Calculated properties

Within r²SCAN+U, Ni4TiGeO8 [F-43m] is found to have an average volume per atom of 10.2 A^3/atom.

the K-Li-Pr-Bi compound K4Li2Pr4Bi5 [P-3m1] was studied in r2SCAN, where its average volume per atom equals 41.4 A^3/atom.

LiBa2InS4 (lithium barium indium sulfide) [I-4] was studied in r²SCAN+rVV10, where its average volume per atom equals 26.2 A^3/atom.

Within PBE, Sc5Be6Si6 [P-31m] is found to have an average volume per atom of 15.0 A^3/atom.

the Gd-In compound Gd3In [Pm-3m] was studied in r2SCAN, where its average volume per atom equals 29.2 A^3/atom.

Within r2SCAN, Ta3CoB2 [Amm2] is found to have an average volume per atom of 12.4 A^3/atom.

La2CuAlO5 [P-6m2] was studied in PBE, where its average volume per atom equals 15.8 A^3/atom.

Within r²SCAN+U, CaFe4Au3O12 (calcium iron gold oxide) [Im-3] is found to have an average volume per atom of 10.9 A^3/atom.

Within PBE, Eu2CrTaO6 (europium chromium tantalum oxide) [P21/c] is found to have an average volume per atom of 12.3 A^3/atom.

Na2NiMn4Cl13 [P-1] was studied in r²SCAN+U, where its average volume per atom equals 23.7 A^3/atom.

Ti2N2ClF [P21/m] was studied in r²SCAN+rVV10, where its average volume per atom equals 14.8 A^3/atom.

TiTaAlB6 (titanium tantalum aluminum boride) [P-6m2] was studied in PBE, where its average volume per atom equals 8.7 A^3/atom.

Within r2SCAN, LiMnFe2S4 (lithium manganese iron sulfide) [I-42m] is found to have an average volume per atom of 19.8 A^3/atom.

Within r2SCAN, Ni3Pb2Se2 shandite is found to have an average volume per atom of 18.9 A^3/atom. In experiments on it, the volume is 18.59 Å³/atom (diffraction).

NaMnHO [I212121] was studied in r2SCAN, where its average volume per atom equals 13.0 A^3/atom.

Within r²SCAN+rVV10, LuInS3 (lutetium indium sulfide) [P63mc] is found to have an average volume per atom of 24.6 A^3/atom.

Within r²SCAN+U, Cs2Co2O5 (cesium cobalt oxide) [C2/c] is found to have an average volume per atom of 18.6 A^3/atom.

Within r²SCAN+rVV10, Ti3Se3SBr4 [Pm] is found to have an average volume per atom of 24.6 A^3/atom.

Within PBE, LaFeSi (lanthanum iron silicide) [P4/nmm] is found to have an average volume per atom of 20.1 A^3/atom.

BaRh4Ge4 [I4/m] (no spin) was studied in r2SCAN, where its average volume per atom equals 20.7 A^3/atom.

Within r²SCAN+U, Cs3Co2F9 (cesium cobalt fluoride) [P1] is found to have an average volume per atom of 18.7 A^3/atom.

Within r2SCAN, CsV3O8 (cesium vanadium oxide) [P-3m1] is found to have an average volume per atom of 17.4 A^3/atom.

Within r2SCAN, Pb2CdUO6 [P21/c] is found to have an average volume per atom of 15.4 A^3/atom.

CuCrO4 (copper chromium oxide) [I-4] was studied in r2SCAN, where its average volume per atom equals 14.1 A^3/atom.

RbVF3 (rubidium vanadium fluoride) [R-3m] was studied in r²SCAN+U, where its average volume per atom equals 15.4 A^3/atom. Experimentally, RbVF3 (Pm-3m) has a volume of 14.63 Å³/atom (diffraction).

Within HSEsol, RbKNaSb (rubidium potassium sodium antimonide) [P-3m1] is found to have an average volume per atom of 38.3 A^3/atom.

Within r²SCAN+U, Fr3CrF5 [P4/mbm] is found to have an average volume per atom of 23.2 A^3/atom.

Within r2SCAN, SbOF [Aem2] is found to have an average volume per atom of 18.0 A^3/atom. In the lab, SbOF (Pnma) shows a volume of 16.62 Å³/atom (diffraction).

Ca3MnSbF5 [P4/nmm] was studied in r²SCAN+U, where its average volume per atom equals 16.2 A^3/atom.

the Mn-Au compound MnAu3 [P63/mmc] was studied in r2SCAN, where its average volume per atom equals 17.0 A^3/atom.

RbKCoO3 [Ama2] was studied in r²SCAN+U, where its average volume per atom equals 18.9 A^3/atom.

NbMoSi4 (niobium molybdenum silicide) [P6222] was studied in r2SCAN, where its average volume per atom equals 13.9 A^3/atom.